Computed values

Al4LaSr (Immm) was studied in r2SCAN meta-GGA, where its formation energy equals -0.4 eV/atom.
BePb7I16 (Cm) (spin-paired calculation) was studied in rev-vdW-DF2, where its formation energy equals -0.6 eV/atom.
Within r2SCAN meta-GGA, Ba3Nd8HgPd4O20 (I4/m) is found to have a formation energy of -2.7 eV/atom.
Within r²SCAN+rVV10, cubic antiperovskite Ca3AsN is found to have a formation energy of -1.3 eV/atom.
Within r²SCAN+rVV10, MnBrCl (P3m1) is found to have a formation energy of -1.4 eV/atom.
Within r²SCAN+rVV10, SnGeO4 (P21/c) is found to have a formation energy of -1.9 eV/atom.
Within DFT (PBE), Cr3Si-type PtV3 is found to have a formation energy of -0.4 eV/atom.
Within r2SCAN meta-GGA, Pd2Y2Sm3Sb (Fmm2) is found to have a formation energy of -0.8 eV/atom.
KPb2C2O6F (P63/mmc) was studied in HSE06+D3, where its formation energy equals -1.7 eV/atom.
Within r2SCAN meta-GGA, NiBa2Si3 (P-62m) is found to have a formation energy of -0.5 eV/atom.
Within r2SCAN meta-GGA, CuGaCl4 (P-42c) is found to have a formation energy of -1.1 eV/atom.
Al3Rh4Ge (Im-3m) was studied in r2SCAN meta-GGA, where its formation energy equals -0.9 eV/atom.
InAuLu (P-62m) was studied in r²SCAN+rVV10, where its formation energy equals -0.8 eV/atom.
Within r2SCAN meta-GGA, Ni5Al3Si7 (Cmmm) is found to have a formation energy of -0.5 eV/atom.
Within r2SCAN meta-GGA, MgCl2 (I-42d) is found to have a formation energy of -2.1 eV/atom. Experiment gives MgCl2 (R-3m) a formation enthalpy of -641.7 kJ/mol (298 K, reviewed thermochemical data).
Zn2Ni3Ca (P6/mmm) was studied in r2SCAN meta-GGA, where its formation energy equals -0.3 eV/atom.